First-principles data

Al [Fm-3m], -2.4% uniaxial strain along [111] | r²SCAN (remark: doubtful: the k-mesh, or the interpolation on it, may be too coarse) | average volume per atom 15.7 Å³ per atom [measured: unstrained Al (Fm-3m): volume = 16.60 Å³/atom (diffraction)]
ordered Cd0.5Hg0.5S0.25Se0.25Te0.5 [No. 38] | PET-OMAD-S (machine-learned potential) | average volume per atom 30.4 Å³ per atom
SrMgPCl [No. 156] | GGA-PBEsol | average volume per atom 26.2 Å³ per atom
Sr4ZnCuO6 [No. 12] | SevenNet-l3i5 (machine-learned potential) | average volume per atom 15.1 Å³ per atom